Cd3STe2 (space group I-4m2, #119), +2% (100) biaxial strain, out-of-plane dimension fixed / WC / calculated band gap 0.24 eV
HfZrWMo3 (space group R3m, #160) / PET-OMat-S (machine-learned potential) / elastic constant C44 56.55 GPa
InGa4AlN6 (space group Cm, #8) / DFT-PBE / volume 12.5 Å³/atom
L12-ordered Fe3Pt, [001] axis strained uniaxially by -1% / DFT-PBE / net moment 2.00 μB/atom; vs expt.: unstrained Fe0.75Pt0.25 (alloy, Fm-3m): saturation moment per atom = 2.02 μB (experiment)
Sb2Te3 (space group Immm, #71) / DFT-PBEsol / volume 30.6 Å³/atom; vs expt.: Sb2Te3 (R-3m): volume = 31.97 Å³/atom (302 K, diffraction)
NiCu (space group Amm2, #38) / RPBE (remark: doubtful) / density of states within about 0.4 eV of the Fermi level 1.039 states/eV per atom
InGa3P4 (space group Amm2), on the lattice of InGa3As4 / DFT-PBEsol / mean distance to the nearest neighbour 2.471 Å / mean distance from the P site to its 4 nearest neighbours 2.503 Å
Mg4Se3S (space group Pm-3m, #221), under +1.2% shear between [001] and [110] / DFT-PBEsol / energy relative to the unstrained cell 0.400 meV/atom / shear stress 0.533 GPa
TiSi4C5 (space group Imm2, #44) / rSCAN (remark: doubtful: it includes the strain energy of another functional's geometry) / energy of formation -0.28 eV/atom
Co (space group Fm-3m, #225) / PET-OMat-S (machine-learned potential) / shear modulus (Hill average) 97.52 GPa / Young's modulus (Hill average) 245.3 GPa / highest zone-centre vibration of the computed cell 239.6 cm⁻¹ / Poisson's ratio (Hill average) 0.258 / longitudinal speed of sound in a polycrystal 5.760 km/s / transverse speed of sound in a polycrystal 3.291 km/s; vs expt.: Young's modulus = 199.7 GPa (β (fcc), 298 K), Poisson's ratio = 0.337 (β (fcc), 298 K); Co (P63/mmc): longitudinal speed of sound = 5.73 km/s (polycrystal), transverse speed of sound = 3000 m/s; Co (hcp, P63/mmc): shear modulus = 76.4 GPa
PbMn2GeO6 (space group P4mm) / DFT (LDA) / energy of formation -1.60 eV/atom
Sc5InAlN7 (space group Cm, #8), ε_biax = -0.8% in the (001) plane / PET-OMat-S (machine-learned potential) / volume 11.2 Å³/atom
KFeF3 (space group P4/mmm), +1.5% shear strain between [001] and [110] / DFT-PBEsol / mean distance to the nearest neighbour 2.211 Å / shortest distance from K to its first shell of neighbours 2.879 Å / longest distance from K to its first shell of neighbours 2.918 Å
ScInAlN3 (space group P3m1), +0.75% uniaxial strain along [11-20] / DFT-HSE06 / calculated band gap 2.45 eV
MnFeCo2Ni4 (space group Pmm2) / MEAM (force field) / bulk modulus 194 GPa
AgMg2GaSe4 (space group Pmn21, #31), ε_biax = +2.4% in the (010) plane / DFT-PBEsol / hole mass (harmonic mean over directions) 0.405 m_e / energy relative to the unstrained cell 6.441 meV/atom / mean in-plane stress, positive in tension 1.740 GPa
W3Ag (space group P2/m, #10) / DFT (LDA) / density of states within about 0.2 eV of the Fermi level 0.727 states/eV per atom
ScTiCN (space group R3m, #160) / DFT-PBE / volume 10.9 Å³/atom
Li3SbNi2O6 (space group C2/m), C2/m order with 67% unlike pairs / DFT-PBE / net moment 0.33 μB/atom
Mg2ZrTiO6 (space group I4/m, #87) / DFT-PBEsol / density 4.176 g/cm³ / mean distance to the nearest neighbour 2.006 Å / lattice constant a 5.404 Å / lattice constant c 7.725 Å / mean distance from the Mg site to its 12 nearest neighbours 2.741 Å
CuCoPtNi (space group Pmmm, #47) / PET-OMat-S (machine-learned potential) / bulk modulus 172 GPa
MnPd3 (space group Pm-3m, #221), with the lattice vectors of MnNi3 / WC / net moment 0.92 μB/atom
CdCoO2 (space group P-4m2, #115), +1% uniaxial deformation along [110], cell otherwise fixed / DFT-PBEsol / mean distance to the nearest neighbour 2.005 Å / shortest distance from Cd to its first shell of neighbours 2.218 Å / longest distance from Cd to its first shell of neighbours 2.218 Å
LuNi2B2C (space group I4/mmm) / DFT-PBE / volume 10.6 Å³/atom
WZ InP, ε_biax = +2% in the (0001) plane / PBE+D3(BJ) / lowest optical phonon at the zone centre (negative if imaginary) 49.11 cm⁻¹
PdSTe (space group P3m1, #156), with the lattice vectors of HfSTe / PBE+D3(BJ) / mean distance to the nearest neighbour 2.524 Å / mean distance from the Pd site to its 3 nearest neighbours 2.468 Å
4H-Ge, ε_biax = +2% in the (0001) plane / GFN1-xTB (tight binding) / lowest optical phonon at the zone centre (negative if imaginary) 41.96 cm⁻¹
ZrTiSi2 (space group Pmn21, #31) / DFT-PBE / energy of formation -0.84 eV/atom
NaAuO2 (space group Cmcm, #63) / DFT-PBEsol / density 7.072 g/cm³ / mean distance to the nearest neighbour 2.091 Å / lattice constant a 3.592 Å / lattice constant b 11.21 Å / lattice constant c 5.877 Å / mean distance from the Na site to its 9 nearest neighbours 2.678 Å
Ba2BiVO6 (space group I4/m, #87) / LAK (remark: doubtful: it includes the strain energy of another functional's geometry) / energy of formation -2.54 eV/atom
NbTiSi4 (space group C2/m, #12), ε_biax = +0.75% in the (001) plane / DFT (LDA) / density of states within about 0.4 eV of the Fermi level 0.401 states/eV per atom / energy relative to the unstrained cell 1.235 meV/atom / mean in-plane stress, positive in tension 1.977 GPa
CuGaSeTe (space group I212121, #24), ε_biax = +1% in the (001) plane / HSE06+D3(BJ)-ATM / calculated smallest direct gap 1.270 eV; vs expt.: CuGaSeTe (I-42d): band gap = 1.4 eV (film, optical transmittance and reflectance)